r2SCAN gives cubic perovskite RbTaO3 a calculated E_gap of 2.51 eV.

HSE06 predicts that cubic NF3 (F23) has a calculated E_gap of 8.62 eV.

HSE06+D3 predicts that rutile TiO2 (P42/mnm) has a calculated E_gap of 3.47 eV. Measurements on it find a band gap of 3.0 eV (rutile, bulk).

HSE06 gives tetragonal BaC2 a calculated E_gap of 2.82 eV.

HSE06+D3 gives orthorhombic RuO2F2 (Cmce) a calculated E_gap of 2.82 eV.

HSE06 gives K2CuAsS4 (Fddd) a calculated E_gap of 1.99 eV.

HSE06 predicts that orthorhombic ZnAlGe5P3 (Imm2) has a calculated E_gap of 0.39 eV.

DD-RSH-CAM with spin-orbit coupling predicts that triclinic Sr3HgHf2Zr2O12 (P1) has a calculated E_gap of 4.93 eV.

DD-r2SCANH with spin-orbit coupling predicts that monoclinic Hf4Zr6Ir9AuGe2Sb8 (Cm) has a calculated E_gap of 1.79 eV.

HSE06 predicts that tetragonal Ga2Te5 (I4/m) has a calculated E_gap of 1.52 eV. When Ga2Te5 (I4/m) is measured, the smallest direct gap is 1.36 eV (film, optical absorption corrected for scattering).

r2SCAN predicts that tetragonal CsSiBS4 (I-4) has a calculated E_gap of 3.45 eV.

HSE06 predicts that Cu5ZnGe6O18 (P2/m) has a calculated E_gap of 3.54 eV.

HSE06 predicts that orthorhombic MnGeO4 (Cmmm) has a calculated E_gap of 2.35 eV.

HSE06 gives tetragonal LiMg2AlSe4 (I-42m) a calculated E_gap of 3.83 eV.

PBEsol gives cubic Be2Si (Fm-3m) a calculated E_gap of 0.00 eV.

HSE06 predicts that tetragonal Mg2CdAs2 (I4_1/acd) has a calculated E_gap of 1.33 eV.